Calculated properties

Q: What does G0W0 from r2SCAN (with r2SCAN's spin-orbit coupling added) give for alpha-PbF2 (space group #62)?
A: The computed minimum direct band gap (G0W0+SOC) is 6.63 eV and the computed offset of the smallest direct gap above the band gap in G0W0 with SOC is 0.31 eV.

Task: estimate the r2SCAN+rVV10 result for LiH (space group P63/mmc).
Answer: atomic volume 9.3 Å³/atom
Measurements on LiH (Fm-3m) find a volume of 8.16 Å³/atom (diffraction).

Task: estimate the r2SCAN meta-GGA result for L21 AlCu2Sc.
Answer: atomic volume 14.6 Å³/atom

Q: What does DD-r2SCANH with spin-orbit coupling give for TlRbC4O4 (space group #12)?
A: The computed bandgap is 4.19 eV.

Q: What does HSE06 hybrid DFT give for gamma-In2S3 (space group #164)?
A: The computed bandgap is 1.34 eV.
Experimentally, In2S3 (γ, P-3m1) has an optical gap of 1.44 eV (300 K, Sb-doped, absorption).

Task: estimate the r2SCAN meta-GGA result for Ba3Nb6Si4O26 (space group P31m).
Answer: computed bandgap 3.35 eV

Task: estimate the r2SCAN+rVV10 result for CdRb2Br4 (space group #139).
Answer: density 3.99 g/cm3, E_compound − E_competing phases 31 meV atom⁻¹ and cohesive energy (E_coh) 2.86 eV per atom

Q: What does r2SCAN+rVV10 give for Li4Al3Si3O12Br (space group P-43n)?
A: The lowest zone-centre optical mode frequency is 71 cm-1 and the maximum zone-center phonon frequency with LO-TO splitting is 1053 cm-1.

Q: What does r2SCAN meta-GGA give for IrCePN (space group #129)?
A: The density is 9.52 g/cm3, the E_compound − E_competing phases is 6 meV atom⁻¹, the cohesive energy (E_coh) is 6.11 eV per atom and the density of states at the Fermi energy is 0.46 per eV per atom.

Task: estimate the r2SCAN meta-GGA result for Rb2TeO4 (space group #91).
Answer: E_form -1.52 eV per atom

Q: What does r2SCAN meta-GGA give for Li2SbO(BO3) (space group Cc)?
A: The E_form is -2.12 eV per atom.

Task: estimate the r2SCAN meta-GGA result for AuAg2I3 (space group #156).
Answer: net spin moment 0.00 μ_B/atom